Computed values

rev-vdW-DF2 predicts that TiNbMoZn [No. 99] has a calculated E$_{gap}$ of 0.00 eV.
HSE06 gives CdTe a calculated E$_{gap}$ of 1.51 eV. Experiment gives CdTe (F-43m) a band gap of 1.44 eV.
r2SCAN predicts that SrRhSi$_{6}$ [No. 123] has a calculated E$_{gap}$ of 0.00 eV.
HSE06 predicts that Ag$_{2}$LiInBr$_{2}$Cl$_{4}$ [No. 1] (on the lattice of Na2LiInBr2Cl4) has a calculated E$_{gap}$ of 3.04 eV.
HSE06 gives Ba$_{2}$RuZnO$_{6}$ [No. 225] (-1% uniaxial strain along [111]) (remark: not the ground state; doubtful: the cells may be in different spin or electronic states, so their differences needn't come from the stated change) a calculated E$_{gap}$ of 0.89 eV.
HSE06 predicts that CdIn$_{2}$Te$_{2}$Se$_{2}$ [No. 5] has a calculated E$_{gap}$ of 1.56 eV.
HSE06 gives CuCNS [No. 186] a calculated E$_{gap}$ of 3.24 eV. As measured, CuCNS (P63mc) has a band gap of 3.6 eV.
PBEsol gives ZrNi$_{2}$Hg$_{3}$ [No. 191] a calculated E$_{gap}$ of 0.00 eV.
EV93 gives Fe$_{4}$ZnGa$_{3}$Al$_{4}$ [No. 44] a calculated E$_{gap}$ of 0.00 eV.
HSE06 gives BaLaGa$_{4}$ [No. 191] a calculated E$_{gap}$ of 0.00 eV.
HSE06 predicts that antifluorite Li$_{2}$O (+4.5% shear strain between [001] and [110]) has a calculated E$_{gap}$ of 6.60 eV. When unstrained Li2O (Fm-3m) is measured, the optical gap is 6.6 eV (optical absorption).
PBEsol predicts that D022 VPt3 [I4/mmm] (+1% biaxial strain in the (100) plane) has a calculated E$_{gap}$ of 0.00 eV.